{"compound": "orthorhombic InPt3Y3Sb2", "space_group": "Imm2", "system": "(132) face", "method": "r2SCAN", "specific surface energy [J m-2]": 1.15}
{"compound": "monoclinic CrPdLiO4", "space_group": "P2/m", "method": "r²SCAN+U", "net magnetization [μ_B/atom]": 0.00}
{"compound": "Fe7Ga5Al19", "space_group": "Pm", "system": "(010) surface, no spin", "method": "r2SCAN", "remark": "perhaps lowered by a distortion", "specific surface energy [J m-2]": 1.52}
{"compound": "monoclinic Sc4SbSeBr4", "space_group": "P2/m", "method": "r2SCAN", "net magnetization [μ_B/atom]": 0.00}
{"compound": "tetragonal LiAlTe2 (lithium aluminum telluride)", "space_group": "I-42d", "method": "HSE06", "calculated band gap [eV]": 3.08}
{"compound": "chalcopyrite BeCN2", "method": "HSE06", "calculated band gap [eV]": 5.18}
{"compound": "orthorhombic BeSiO3", "space_group": "Aem2", "method": "r2SCAN", "density ρ [g cm⁻³]": 2.70, "energy relative to competing phases [meV/atom]": 26, "cohesive energy [eV/atom]": 6.39}
{"compound": "SrNiAl4Si2", "space_group": "R-3m", "system": "(10-14) surface, no spin", "method": "r2SCAN", "E_vac − EF [eV]": 3.89}
{"compound": "Bi2SnS4", "space_group": "R-3m", "method": "r2SCAN", "density ρ [g cm⁻³]": 5.94, "energy relative to competing phases [meV/atom]": 45, "cohesive energy [eV/atom]": 3.21}
{"compound": "tetragonal AlCdSiAs3", "space_group": "I-42d", "method": "HSEsol", "calculated band gap [eV]": 1.80}
{"compound": "PtSeS", "space_group": "R3m", "method": "r²SCAN+D4", "G-modulus [GPa]": 23, "E-modulus [GPa]": 59}
{"compound": "orthorhombic Ge2B2As4O13", "space_group": "Pba2", "method": "HSE06", "net magnetization [μ_B/atom]": 0.00}
{"compound": "Au4Cd3Zn", "space_group": "P4/mmm", "method": "G₀W₀@r²SCAN", "G0W0 electron lifetime at 2 eV [fs]": 19.3, "single-shot GW inelastic MFP of excited electrons at 2 eV [nm]": 25.7, "single-shot GW inelastic MFP of excited electrons at 5 eV [nm]": 5.1, "G0W0 quasiparticle lifetime of holes 2 eV below the Fermi level [fs]": 15.0, "hole IMFP at 2 eV (G0W0) [nm]": 18.2}
{"compound": "orthorhombic Rh2SrB2", "space_group": "Fddd", "method": "r2SCAN", "volume [A^3/atom]": 15.1, "lab value": "volume 15.02 Å³/atom (diffraction)"}
{"compound": "tetragonal Sc6PtN4", "space_group": "I4/mmm", "method": "r2SCAN", "phonon-limited resistivity at room temperature along the most conductive direction (r2SCAN) [μΩ·cm]": 18.95, "resistivity ratio of the least conductive to the most conductive direction at the r2SCAN level": 12.10, "phonon-limited resistivity at 77 K from the Ziman formula (r2SCAN) [μΩ·cm]": 4.29, "r2SCAN phonon-limited TCR at room temperature [% per K]": 0.393, "Drude relaxation time at room temperature [fs]": 12.5, "plasma energy ħω_p (r2SCAN) [eV]": 3.79}
{"compound": "monoclinic SrSb3", "space_group": "C2/m", "method": "r2SCAN", "volume [A^3/atom]": 33.0}
{"compound": "hexagonal Al3W", "space_group": "P6_3/mmc", "method": "r2SCAN", "net magnetization [μ_B/atom]": 0.00}
{"compound": "rhombohedral CrAlO3", "space_group": "R3c", "system": "temperature: 300", "method": "r²SCAN+U", "remark": "without scattering by spins", "phonon thermal conductivity κph in the direction where it is highest, from the Boltzmann equation with r2SCAN+U at room temperature [W/(m·K)]": 35.57, "average lattice thermal conductivity of the isotopically pure crystal at room temperature (BTE, r2SCAN+U) [W/(m·K)]": 33.33, "BTE-calculated LTC along the a axis at room temperature using r2SCAN+U [W/(m·K)]": 31.87, "b-axis lattice thermal conductivity κl at room temperature from Boltzmann transport theory at the r²SCAN+U level [W/(m·K)]": 31.87, "κL along c at room temperature (r2SCAN+U, phonon BTE) [W/(m·K)]": 35.57}
{"compound": "tetragonal VMg4O5", "space_group": "I4/mmm", "system": "temperature: 300", "method": "HSE06", "remark": "without scattering by spins", "lattice thermal conductivity along the most conductive direction at room temperature from the Boltzmann transport equation with HSE06 [W/(m·K)]": 34.43, "isotopically pure mean κL at room temperature (HSE06, BTE) [W/(m·K)]": 32.11, "HSE06 lattice thermal conductivity in the a direction at room temperature from the phonon BTE [W/(m·K)]": 34.43, "phononic thermal conductivity κph parallel to the crystallographic b axis at room temperature from the BTE at the HSE06 level [W/(m·K)]": 34.43, "lattice thermal conductivity along the c axis at room temperature (BTE, HSE06) [W/(m·K)]": 22.73}
{"compound": "orthorhombic Hf18MgLi5N24", "space_group": "Cmmm", "method": "r2SCAN", "bulk modulus [GPa]": 243}
{"compound": "rhombohedral Sc3ZnMgSbS8", "space_group": "R3m", "system": "temperature: 300, bands: hse06, doping: 20", "method": "Boltzmann transport at a constant relaxation time (r²SCAN's bands fitted to HSE06's, without spin-orbit coupling)", "thermopower at room temperature for electron doping of 10²⁰ cm⁻³ within the constant scattering time approximation [μV/K]": -56, "conductivity effective mass at an electron concentration of 10²⁰ cm⁻³ and 300 K [m₀]": 0.47, "n-type Fermi surface complexity factor Nv*K* at 10²⁰ cm⁻³ and 300 K": 0.8, "peak thermoelectric power factor (PF) for electrons at room temperature with a constant relaxation time of 10 fs [μW/(cm K²)]": 2.5, "peak thermoelectric power factor (PF) for electrons along the most favorable axis at room temperature with a constant relaxation time of 10 fs [μW/(cm K²)]": 2.6, "n-type power factor anisotropy at room temperature (best-axis peak over worst-axis value at the same doping)": 1.1}
{"compound": "tetragonal CoSrN", "space_group": "P4/mmm", "method": "r2SCAN", "ΔHf [eV/atom]": -0.59}
{"compound": "rhombohedral MgTcB2O6", "space_group": "R-3", "method": "r²SCANh", "volume [A^3/atom]": 9.3}
{"compound": "tetragonal Au3GdO6", "space_group": "I4_1/a", "system": "(213) face", "method": "r2SCAN", "remark": "may be polar", "specific surface energy [J m-2]": 1.16}